First-principles data

Formula, Symmetry, Case, experiment, Method, Remark, Result
BaCaHf₂O₆ (barium calcium hafnium oxide), P4mm, P4mm order with 67% unlike pairs, -, PBE0, -, calculated band-gap energy 5.90 eV
CoNiO₆Sb₂, P4mm, -, -, DFT (PBEsol), -, mass density 6.850 g/cm^3; mean NN distance 1.940 Å; a 3.628 Å; unit-cell edge length c 8.420 Å; mean distance between the Sb site and its first-shell neighbors 2.363 Å
CsLuMn₂O₆ (cesium lutetium manganese oxide), P6̄m2, at 6 GPa, -, DFT (PBE), -, net spin moment 0.57 Bohr magnetons per atom
CaMg₄Y intermetallic, P6̄m2, -, -, PET-OMat-S (machine-learned potential), -, mean atomic volume 26.9 Å3/atom
WMoB₄ (tungsten molybdenum boride), P6̄m2, -, -, DFT (PBEsol), -, formation energy per atom -0.44 eV atom⁻¹
Y3Ru, Pnma, -2% biaxial strain in the (001) plane, -, PET-MAD-S 1.6 (machine-learned potential), -, mean atomic volume 26.3 Å3/atom
BaO₁₂Sb₄Sr, P2/m, "+2.25% uniaxial strain along [100], other dimensions held", -, vdW-DF2, doubtful, hole effective mass (harmonic mean over directions) 4.572 m_e
Cu₃Ag₃Sn₂ intermetallic, P4mm, -1.5% biaxial strain in the (001) plane, -, r2SCAN meta-GGA, -, strain perpendicular to the (001) plane 2.677 %
HfCoNiSi₂ (hafnium cobalt nickel silicide), I4̄m2, -0.8% biaxial strain in the (001) plane, -, PET-MAD-S 1.6 (machine-learned potential), -, mean atomic volume 13.0 Å3/atom
CsNaSe (cesium sodium selenide), P4/nmm, -, -, WC, -, calculated band-gap energy 1.88 eV
Cs2YAgF6, Fm-3m, "+4.5% biaxial strain in the (110) plane, other dimensions held", -, r2SCAN meta-GGA, without LO-TO splitting, maximum zone-center phonon frequency (no LO-TO splitting) 453 cm-1
CdZnS₂ (cadmium zinc sulfide), P3m1, P3m1 order with 12% unlike pairs, -, Stillinger-Weber (force field), -, mean atomic volume 22.1 Å3/atom
tantalum(V) oxide, Pmmn, -, Ta2O5 (Pmmm): volume 12.73 Å³/atom (diffraction), DFT (PBE), -, mean atomic volume 13.9 Å3/atom
MgCdPb₂O₄ (magnesium cadmium lead oxide), I4mm, +1.6% biaxial strain in the (001) plane, -, r2SCAN+rVV10+SOC, -, me* 0.38 m_e
Hf₃O₈Si, Immm, -0.75% biaxial strain in the (100) plane, -, PET-OMat-S (machine-learned potential), -, mean atomic volume 11.4 Å3/atom
Co₂GePt₂Si₃, Pm, -, -, DFT (PBE), -, formation energy per atom -0.52 eV atom⁻¹